crystal  space group  case  experimental value  theory  remark  result
TlGaTe2 (thallium gallium telluride)  I4/mcm  -1.5% uniaxial strain along [001]  unstrained TlGaTe2 (I4/mcm): a = 8.429, c = 6.865 Å (diffraction)  DFT-PBEsol  -  cell parameter a 8.384 Å; cell length c 6.664 Å; ρ_calc 7.504 g/cm³; avg. NN distance rNN 2.821 Å; minimum first-shell coordination distance d_min of Te 2.651 Å; longest Te–X distance (X = first-shell neighbor) 2.651 Å
InAlO3  R-3c  -  -  MACE-MPA-0 (machine-learned potential)  -  VRH shear modulus G 49.84 GPa; E_VRH 136.6 GPa; elastic stiffness constant C11 288.2 GPa; elastic stiffness constant C12 233.2 GPa; elastic stiffness constant C13 80.20 GPa; elastic stiffness constant C33 262.4 GPa
WMoO6  P2_1  -1.5% uniaxial strain along [010]  -  PW91  doubtful  electron effective mass 0.52 mₑ
Li4SrN2  I4_1/amd  -1.5% biaxial strain in the (001) plane, other dimensions held  -  DFT-PBEsol  -  electron effective mass 0.28 mₑ
InAlSe2  Cm  +1% uniaxial strain along [100]  -  PBE+D3(BJ)  -  longest In–X distance (X = first-shell neighbor) 2.775 Å; mean ε_trans -0.798 %
Mn (manganese)  Im-3m  -  Mn (I-43m): bulk modulus = 119 GPa (298 K)  DFT-PBE  not the ground state  bulk modulus B 247 GPa
BaC2  P6/mmm  -  -  r2SCAN+D3(BJ)  -  average Fermi velocity 8.114 10⁵ m/s
PtNi2Sn  Fm-3m  -  -  revPBE  -  DOS within ~0.2 eV of EF 0.661 states/eV per atom; average Fermi velocity 5.189 10⁵ m/s